Formula  Space group  Case  measured  Method  Remark  Result
orthorhombic zinc tungsten nitride (Zn3WN4)  Pmn21, orthorhombic  -  -  DD-RSH-CAM with spin-orbit coupling  -  calculated excess of the least direct gap over the band gap by DD-RSH-CAM 0.24 eV
orthorhombic Cu1 Ga1 S1 Te1  I212121, orthorhombic  (101) surface plane  -  HSE06, as a correction to r2SCAN+rVV10  from the mean of two faces 0.4 eV apart  ionisation energy by HSE06 5.47 eV; electron affinity by HSE06 at the most stable face 4.12 eV
La2SbH3  P-3m1  (01-11) surface  -  r2SCAN  -  surface energy 0.6 J/m2
rhombohedral bismuth indate (BiInO3)  R3c, rhombohedral  -  -  r2SCAN+rVV10  -  magnetic moment 0.0 μB/atom
triclinic lithium zirconium telluride (LiZr5Te10)  P-1, triclinic  -  -  r2SCAN+rVV10  -  volume 30 Å³/atom
monoclinic Ca1 Ge2 Ni1 O6  C2/c, monoclinic  -  ordered moment 2.09 μB (for Ni, 1.4 K, neutron powder diffraction)  HSE06  -  largest atomic moment 1.74 μB; magnetisation 0.00 T; lead of parallel spins over the best other order -3 meV per magnetic atom
tetragonal calcium manganese germanide (CaMn2Ge2)  I4/mmm, tetragonal  (001) surface plane  -  r2SCAN  -  adsorption energy of H by r2SCAN -0.257 eV; adsorption energy of CO by r2SCAN -0.58 eV; adsorption energy of H less that of CO by r2SCAN 0.32 eV
orthorhombic nickel titanium oxide (NiTi2O5)  Cmcm, orthorhombic  (110) surface plane  -  r2SCAN  -  surface energy 0.8 J/m2
Sc5SbTe4  I4/m  -  -  r2SCAN+rVV10  -  bulk modulus 70 GPa
tetragonal copper beryllium gallium telluride (CuBe2GaTe4)  I-42m, tetragonal  -  -  r2SCAN  -  formation energy -0.4 eV/atom
tetragonal ordered AgIn0.5Ga0.5Te2  I-4, tetragonal  -  -  r2SCAN  -  density 5.84 g/cm³; energy above competing phases 1 meV/atom; cohesive energy 2.86 eV/atom
cubic gallium bismuth antimonide (Ga8BiSb7)  F-43m, cubic  (331) surface plane  -  r2SCAN+rVV10  may be polar  surface energy 0.8 J/m2
tetragonal ordered Mg0.2Hg0.8Te  I-4m2, tetragonal  -  -  r2SCAN+rVV10  -  energy of the cheapest swap of two unlike atoms 0.03 eV
monoclinic silver cadmium indium sulfide (AgCdInS3)  Cm, monoclinic  -  -  HSE06  or more  hole mass in HSE06, in the heaviest direction 50 mₑ
spinel cobalt rhodium oxide  -  neutral Vac_O, μ_O at the O-rich limit  -  PBE0  -  formation energy 3.4 eV
monoclinic lithium palladium silicide (LiPd3Si2)  P21/m, monoclinic  (100) surface plane  -  RPBE  -  adsorption energy of O by RPBE -0.73 eV
BaV8O16  P-1  -  -  HSE06  -  formation energy -2.7 eV/atom
tetragonal cesium lithium uranium fluoride (CsLiUF8)  I-4, tetragonal  (001) surface plane  -  r2SCAN  -  surface energy 0.2 J/m2
Ba3In2Sn3  Cmcm  -  -  r2SCAN+rVV10  -  density 6.04 g/cm³; energy above competing phases 37 meV/atom; cohesive energy 3.52 eV/atom; states at Fermi level 0.24 per eV per atom
LuBi2O4Cl  P4/mmm  -  -  r2SCAN  -  formation energy -2.2 eV/atom
MgHgZn2Se4  I-42m  -  -  r2SCANh  -  magnetic moment 0.0 μB/atom
cubic intermetallic Hf4CoAg  F-43m, cubic  -  -  PBEsol  -  bulk modulus 134 GPa
tetragonal ordered Mg0.25Cd0.25Zn0.5Te  I-4, tetragonal  -  -  DD-RSH-CAM with spin-orbit coupling  -  calculated band gap 2.5 eV
orthorhombic strontium bromoiodide (SrIBr)  Pnma, orthorhombic  -  optical gap 5.7 eV (78 K)  HSE06  -  calculated least direct gap 4.57 eV; calculated band gap with spin-orbit coupling 4.30 eV